- trigonal ordered In₀.₅Al₀.₅N (space group P3m1, trigonal): PBE0 calculated VBM–CBM gap 2.8 eV [observed: In0.5Al0.5N (alloy, wurtzite, P63mc): optical gap 2.56 eV (film, sputtered on sapphire, degenerate n-type 10^20-10^21 cm-3, Burstein-Moss shifted)]
- SiC (space group P-6m2): RPBE atomic volume 9 Å³ per atom [observed: SiC (R3m): volume 10.33 Å³/atom (diffraction)]
- cubic SrTiO₃ (space group Pm3̄m, cubic), uniaxially strained by +1.6% along [111]: rigid-ion Morse (force field) (remark: without LO-TO splitting) highest Γ-point phonon frequency 695 cm⁻¹ [observed: unstrained SrTiO3 (cubic perovskite, Pm-3m): highest zone-centre phonon 546.1 cm⁻¹ (single crystal, 300 K, FTIR reflectivity)]
- Ga5AlP6 (space group R3): PBEsol formation enthalpy -0.4 eV/atom